Calculated properties

Within PBE, CuPt-ordered GaAlAs2 (R3m) (-3% uniaxial strain along [0001]) is found to have a lowest optical phonon at the zone centre (negative if imaginary) of 61.76 cm⁻¹.

Within PBEsol, AgPt$_2$BiO$_4$ (I4/mmm) is found to have a density of states within about 0.2 eV of the Fermi level of 0.990 states/eV per atom.

A two-dimensional structure of WMoSe$_4$ (+4% biaxial strain in its plane) was studied in GFN1-xTB (tight binding), where its lowest optical phonon at the zone centre (negative if imaginary) equals 82.22 cm⁻¹.

RbMgNdHg (F-43m) was studied in PET-OMat-S (machine-learned potential) (remark: not the ground state), where its lowest optical phonon at the zone centre (negative if imaginary) equals 41.72 cm⁻¹.

Within PET-OMat-S (machine-learned potential), W$_3$MoTe$_8$ (P-6m2) (remark: doubtful: it includes the strain energy of another functional's geometry) is found to have a formation energy of -0.12 eV/atom.

GeSi$_3$ (P3m1) was studied in PBE, where its lowest optical phonon at the zone centre (negative if imaginary) equals 88.95 cm⁻¹.

CuGaOS (P3m1) was studied in SevenNet-l3i5 (machine-learned potential), where its bulk modulus equals 71 GPa.

Within PET-OMat-S (machine-learned potential), GeSi5C6 (P3m1) is found to have a formation energy of -0.15 eV/atom.

Within PBEsol, Sc$_3$Ga$_2$AlN$_6$ (Cm) is found to have a hole mass (harmonic mean over directions) of 0.771 m_e.

Within vdW-DF-cx, TaW$_3$S$_7$Te (Cm) is found to have a density of states within about 0.4 eV of the Fermi level of 0.253 states/eV per atom.

As measured, TiCu (P4/mmm) has a volume of 14.08 Å³/atom (diffraction). Within PET-OMat-S (machine-learned potential), TiCu (R-3m) is found to have a volume of 14.4 Å³/atom.

Within PBEsol, MgZnO$_2$ (R3m) (+2.4% biaxial strain in the (0001) plane) (remark: without LO-TO splitting) is found to have a highest zone-center phonon of 593 cm-1.

Experimentally, NaI (rock salt, Fm-3m) at ambient pressure has a band gap of 5.9 eV (mostly low-temperature values). rock-salt sodium iodide (at 1 GPa) was studied in LDA, where its theoretical band gap equals 3.50 eV.

When La3Si2 (P4/mbm) is measured, a = 7.87, c = 4.5 Å and the density is 5.633 g/cm³ (X-ray). Within LDA, La$_3$Si$_2$ (P4/mbm) is found to have a lattice constant a of 7.770 Å, a lattice constant c of 4.331 Å, a density of 6.006 g/cm³, a mean distance to the nearest neighbour of 2.850 Å, a shortest distance from La to its first shell of neighbours of 3.149 Å and a longest distance from La to its first shell of neighbours of 3.195 Å.

titanium(IV) sulfide (TiS$_2$) (P-3m1) (+0.5% biaxial strain in the (0001) plane) was studied in PBEsol, where its mean Fermi velocity equals 3.393 10⁵ m/s.

HfTiCSi (R3m) was studied in PBE+SOC, where its theoretical band gap equals 0.00 eV.

Within PBE, Ge$_7$Si (P3m1) is found to have a lattice constant a of 4.042 Å, a lattice constant c of 13.26 Å, a density of 4.749 g/cm³, a mean distance to the nearest neighbour of 2.466 Å, a shortest distance from Ge to its first shell of neighbours of 2.425 Å and a longest distance from Ge to its first shell of neighbours of 2.515 Å.

Cs2PbCdCl6 (P4/mmm) (+1% biaxial strain in the (001) plane) was studied in PBEsol, where its lattice constant a equals 5.529 Å, its lattice constant c equals 10.65 Å, its density equals 4.072 g/cm³, its mean distance to the nearest neighbour equals 2.870 Å, its shortest distance from Cl to its first shell of neighbours equals 2.494 Å and its longest distance from Cl to its first shell of neighbours equals 2.764 Å.

Cd$_6$S$_3$Se$_2$Te (P31m) was studied in PBE+D3(BJ), where its hole mass (harmonic mean over directions) equals 0.210 m_e.

Within PBE, WRuIr2O8 (Cmmm) (-0.5% biaxial strain in the (010) plane) is found to have a lattice constant a of 6.471 Å, a lattice constant b of 6.658 Å, a lattice constant c of 6.157 Å, a density of 9.983 g/cm³, a mean distance to the nearest neighbour of 1.958 Å and a shortest distance from Ir to its first shell of neighbours of 1.998 Å.

Within RPBE, TaMoC$_2$ (R-3m) (at 9 GPa) is found to have a density of states within about 0.2 eV of the Fermi level of 0.441 states/eV per atom and a mean Fermi velocity of 5.695 10⁵ m/s.

8H-zinc sulphide (+2% uniaxial strain along [0001], other dimensions held) was studied in r2SCAN, where its energy relative to the unstrained cell equals 3.310 meV/atom and its uniaxial stress, positive in tension equals 2.920 GPa.

Within PBE, Cs$_2$Pb$_2$Cl$_3$IBr$_2$ (Pmm2) is found to have a theoretical band gap of 1.63 eV.

Within PBEsol, W$_3$Mo$_2$N$_5$ (Amm2) (+1.6% biaxial strain in the (100) plane) is found to have a lattice constant a of 2.826 Å, a lattice constant b of 2.888 Å, a lattice constant c of 25.05 Å, a density of 13.21 g/cm³, a mean distance to the nearest neighbour of 2.174 Å and a shortest distance from N to its first shell of neighbours of 2.157 Å.

CdSbS$_2$Br (C2/m) (+1.5% uniaxial strain along [100]) was studied in PET-MAD-S 1.6 (machine-learned potential), where its energy relative to the unstrained cell equals 0.692 meV/atom and its uniaxial stress, positive in tension equals 0.577 GPa.

Within PET-OMat-S (machine-learned potential), L12 scandium trialuminide (Pm-3m) (+1.5% biaxial strain in the (001) plane) is found to have a volume of 17.7 Å³/atom.

LN (LiNbO$_3$) (P4/mbm) was studied in MS2 (remark: doubtful: it includes the strain energy of another functional's geometry), where its energy relative to the R3c structure equals 123.2 meV/atom.

Ge3SiO8 (P2) (-2.25% biaxial strain in the (100) plane) was studied in rigid-ion Morse (force field), where its energy relative to the unstrained cell equals 17.03 meV/atom and its mean in-plane stress, positive in tension equals -13.79 GPa.

Within PBEsol, NbZrO$_4$ (P4/mmm) is found to have a density of 6.566 g/cm³, a mean distance to the nearest neighbour of 2.157 Å, a lattice constant a of 3.553 Å, a lattice constant c of 4.971 Å and a mean distance from the Nb site to its 8 nearest neighbours of 2.151 Å.

Within r2SCAN, SnSO5 (Pnma) is found to have a volume of 15.1 Å³/atom.

Within PBE, HfZrTiN$_3$ (Imm2) (-2% biaxial strain in the (001) plane) is found to have a density of states within about 0.2 eV of the Fermi level of 0.385 states/eV per atom, an energy relative to the unstrained cell of 15.02 meV/atom and a mean in-plane stress, positive in tension of -10.91 GPa.

Within PBE+U, SrCaTi$_2$O$_6$ (P4mm) (remark: doubtful) is found to have a hole mass (harmonic mean over directions) of 1.171 m_e.